compound	symmetry	case	functional	remark	result	experiment
ZrSnSe4	P-3m1, #164	(0001) in-plane biaxial strain of -1.2%	MACE-MPA-0+D3(BJ) (machine-learned potential)	-	volume per atom 24.6 Å^3/atom	-
Fe2MnNi	P2/m	-	PBE	not the ground state	Mn-site bond length averaged over the 12 nearest neighbours 2.487 Å	-
Ga4PAsSb2	I-4	-	r2SCAN	doubtful	CBM effective mass 0.16 m₀	-
CuMn7C2	P4/mmm, #123	-	MACE-MPA-0 (machine-learned potential)	-	volume per atom 10.9 Å^3/atom	-
TiTa2NbCo8	R3m	-0.8% uniaxial strain along [0001]	PBEsol	-	net magnetization 0.10 μB/atom	-
BaSrF2Cl2	Imma	+1% uniaxial strain along [010]	HSE06@PBE	-	theoretical bandgap 7.10 eV	-
ε-FeSi	P213, #198	+2.4% uniaxial deformation along [001]	PBE	-	volume per atom 11.1 Å^3/atom	-
Ga7Te10	R32, #155	(0001) in-plane biaxial strain of +1%	PET-MAD-S 1.6 (machine-learned potential)	-	volume per atom 32.9 Å^3/atom	unstrained Ga7Te10 (R32): volume 31.10 Å³/atom (diffraction)
HfTaC2	P2/m, #10	-	PBE	-	volume per atom 11.8 Å^3/atom	-
Cd3Bi2	Pn-3m, #224	-	r2SCAN	doubtful	DOS within ~0.2 eV of EF 0.332 states/eV per atom	-
Sn3GeSi2N8	Pm, #6	(100) in-plane biaxial strain of +0.75%	PBE0@PBE	-	theoretical bandgap 3.21 eV	-
marshite (CuI)	-	-	GFN1-xTB (tight binding)	-	volume per atom 29.7 Å^3/atom	volume 27.74 Å³/atom (diffraction)
ZnS	P63mc, #186	-	Stillinger-Weber (force field)	-	volume per atom 19.7 Å^3/atom	ZnS (4-layer polytype, P63mc): volume 19.81 Å³/atom (diffraction)
LiScN2I2	P21/c	-	PET-MAD-S 1.6 (machine-learned potential)	-	min. optical phonon freq. at Γ (imag. as negative) -114.3 cm-1	-
InGaAl2P4	Cm, #8	-	PBE	doubtful	CBM effective mass 0.34 m₀	-
Sc2Te3	-	freestanding sheet	PBE	-	EA 4.72 eV	-